We ran WC on tetragonal Ni$_{5}$TiSb [P4/mmm] and found that its mean atomic volume is 13.2 Å3/atom.
When orthorhombic Zn$_{2}$PdLaCa [Imm2] is calculated with r2SCAN, the near-Fermi-level density of states (DOS, window half-width ≈ 0.2 eV) is 0.647 states/eV per atom.
We ran r²SCAN+SOC on rhombohedral Ta$_{2}$NbC$_{2}$ [R-3m] and found that its near-Fermi-level density of states (DOS, window half-width ≈ 0.2 eV) is 0.297 states/eV per atom.
When tetragonal AgTi$_{2}$ [I4/mmm] is calculated with EAM (force field), the mean atomic volume is 17.9 Å3/atom.
We ran CHGNet 0.3.0 (machine-learned potential) on GeCu2O4 [Fddd] (+2% biaxial strain in the (110) plane) and found that its lowest zone-center optical phonon frequency (negative if imaginary) is 84.60 cm⁻¹.
We ran EAM (force field) on MoPt2-type Pt$_{2}$W (+1% biaxial strain in the (001) plane) and found that its E$_{strain}$ is 2.321 meV per atom and its average in-plane normal stress (+ tensile, − compressive) is 2.281 GPa.
When Al3B3As4Sb2 [P3m1] is calculated with SG4, the mean atomic volume is 19.5 Å3/atom.
When orthorhombic ZnMgO$_{2}$ [Cmmm] (+1% biaxial strain in the (001) plane) is calculated with rigid-ion Morse (force field), the mean atomic volume is 12.5 Å3/atom.
When tetragonal SnCs$_{2}$Cl$_{3}$Br [I4mm] is calculated with r2SCAN, the effective mass of electrons is 0.27 m_e.
When monoclinic Al$_{2}$Ag$_{2}$Mg [C2/m] (at 3 GPa) is calculated with r²SCAN+rVV10, the near-Fermi-level density of states (DOS, window half-width ≈ 0.2 eV) is 0.234 states/eV per atom.
When hexagonal SnCdCa [P6$_{3}$mc] is calculated with WC, the formation energy per atom is -0.60 eV per atom.
We ran optPBE-vdW on LaNi2Ga2 [I4/mmm] and found that its formation energy per atom is -0.55 eV per atom.
When orthorhombic AuIrWV [Pmmm] is calculated with PET-OMat-S (machine-learned potential), the formation energy per atom is -0.04 eV per atom.
We ran HSE06 on tetragonal Al$_{3}$Cu$_{2}$Ta [P4/mmm] (remark: doubtful: it includes the strain energy of another functional's geometry) and found that its formation energy per atom is -0.20 eV per atom.
When Hg4Zn3Se2Te5 [R3m] is calculated with HISS+SOC, the mean atomic volume is 30.1 Å3/atom.
We ran HSE06 on rhombohedral ZnCd$_{3}$STe$_{3}$ [R3m] (-3% biaxial strain in the (11-20) plane) and found that its lattice strain perpendicular to the (11-20) planes is 2.774 %.
When ZnK2Cs2P2 [R-3m, No. 166] is calculated with WC, the calculated smallest valence-to-conduction band gap at the same k-point is 1.362 eV.
We ran r²SCAN-L on trigonal Ti$_{6}$O [P-31m] and found that its near-Fermi-level density of states (DOS, window half-width ≈ 0.2 eV) is 0.742 states/eV per atom.
We ran HSE06 on aluminium (-1.2% uniaxial strain along [111]) and found that its mean atomic volume is 16.2 Å3/atom. In experiments on unstrained Al (Fm-3m), the volume is 16.41 Å³/atom (diffraction).
We ran HISS on rhombohedral Ga$_{4}$PAsSb$_{2}$ [R3m] (at 6 GPa) and found that its mean atomic volume is 22.9 Å3/atom.
We ran PET-MAD-S 1.6 (machine-learned potential) on Pb5S3Se2 [R-3m] and found that its lowest zone-center optical phonon frequency (negative if imaginary) is 28.96 cm⁻¹.
We ran PET-MAD-S 1.6 (machine-learned potential) on trigonal Ba$_{3}$SSe$_{2}$ [P-3m1] and found that its G$_{H}$ is 25.06 GPa, its aggregate Young's modulus Y (VRH) is 62.52 GPa, its elastic stiffness constant C$_{11}$ is 73.27 GPa, its elastic stiffness constant C$_{12}$ is 22.19 GPa, its elastic stiffness constant C$_{13}$ is 28.55 GPa and its elastic stiffness constant C$_{33}$ is 65.94 GPa.
When monoclinic calcium metaniobate [C2/m] is calculated with PBEsol, the G$_{H}$ is 49.65 GPa, the aggregate Young's modulus Y (VRH) is 127.8 GPa, the ν$_{VRH}$ is 0.287, the polycrystalline longitudinal sound velocity is 6.177 km/s and the polycrystalline shear wave velocity is 3.376 km/s.
When Cd2HgZnS4 [R3m] (+2% uniaxial strain along [1-100]) is calculated with PET-OMat-S (machine-learned potential), the lowest zone-center optical phonon frequency (negative if imaginary) is 26.98 cm⁻¹.
When white tin (elemental tin) is calculated with r²SCAN+rVV10, the ab-plane ρ × λ is 8.417 10⁻¹⁶ Ω m² and the bulk resistivity × MFP, c direction is 9.414 10⁻¹⁶ Ω m².
We ran HSE06 on LiLu2RuO6 [P21/c] (-1.6% uniaxial strain along [010]) and found that its calculated bandgap energy is 2.22 eV.
When rhombohedral Y$_{3}$C$_{2}$ [R-3m] is calculated with HSEsol, the calculated bandgap energy is 0.00 eV.
We ran r2SCAN on monoclinic AuAsO$_{2}$ [P2$_{1}$/m] (-0.8% biaxial strain in the (001) plane) (remark: doubtful: this method may have relaxed the cell to another structure than the given one) and found that its ε(0) is 11.8.
We ran PET-OMat-S (machine-learned potential) on cubic perovskite MoBaO$_{3}$ [Pm-3m] and found that its lowest zone-center optical phonon frequency (negative if imaginary) is 125.9 cm⁻¹.
When orthorhombic bismuth orthoniobate [Cmc2$_{1}$] (+1.5% uniaxial strain along [010]) is calculated with r2SCAN, the lowest zone-center optical phonon frequency (negative if imaginary) is -104.6 cm⁻¹, the direction-averaged optical dielectric constant is 5.859 and the zero-frequency electronic refractive index (directional average) is 2.420.
We ran LDA on trigonal AlGa$_{3}$As$_{2}$Sb$_{2}$ [P3m1] and found that its calculated bandgap energy is 0.00 eV.
When LaBN2 [R-3m] is calculated with r2SCAN (remark: doubtful: two programs disagree under PBEsol), the c-axis component of the lattice thermal conductivity tensor at room temperature is 19.25 W/(m K).